## In₂GaAs₃ [P3m1]
SevenNet-0 (machine-learned potential) results
elastic tensor component C44: 17.72 GPa
polycrystalline Poisson's ratio ν (Hill average): 0.312
HV (empirical estimate): 3.006 GPa
speed of sound (longitudinal, polycrystalline): 3.732 km/s
transverse wave speed cT in a polycrystalline solid: 1.950 km/s
elastic Debye temperature θD: 214.6 K

## TiBiFe₂O₆ [R3]
MACE-MPA-0 (machine-learned potential) results
remark: not the ground state
elastic tensor component C44: 21.01 GPa

## InAl₂N₂As [P3m1]
PET-OMat-S (machine-learned potential) results
elastic tensor component C44: 1.50 GPa

## CdHgSTe [R3m]
PET-OMat-S (machine-learned potential) results
elastic tensor component C44: 7.28 GPa
polycrystalline Poisson's ratio ν (Hill average): 0.375
speed of sound (longitudinal, polycrystalline): 2.881 km/s
transverse wave speed cT in a polycrystalline solid: 1.287 km/s
elastic Debye temperature θD: 136.7 K

## InScZnO₄ [R3m]
MACE-MPA-0 (machine-learned potential) results
elastic tensor component C44: 48.34 GPa
polycrystalline Poisson's ratio ν (Hill average): 0.335
speed of sound (longitudinal, polycrystalline): 6.202 km/s
transverse wave speed cT in a polycrystalline solid: 3.092 km/s
elastic Debye temperature θD: 438.2 K

## NiPdGe [P6̄2m]
SevenNet-l3i5 (machine-learned potential) results
elastic tensor component C44: 47.78 GPa

## rutile-type SiO₂
CHGNet 0.3.0 (machine-learned potential) results
elastic tensor component C44: 195.6 GPa
polycrystalline Poisson's ratio ν (Hill average): 0.209
speed of sound (longitudinal, polycrystalline): 9.936 km/s
transverse wave speed cT in a polycrystalline solid: 6.027 km/s
elastic Debye temperature θD: 989.9 K
measured: C44 = 252 GPa (stishovite (rutile structure), 298 K), Poisson's ratio = 0.217 (stishovite), longitudinal speed of sound = 11.78 km/s (polycrystal, ultrasonic), transverse speed of sound = 7.405 km/s (stishovite, single crystal, 298 K, Hill average from single-crystal constants, Brillouin scattering), Debye temperature = 1217 K (stishovite, from elastic constants, from room-temperature mean sound velocity)

## CsRbF2 [P4/mmm]
PET-MAD-S 1.6 (machine-learned potential) results
elastic tensor component C44: 8.35 GPa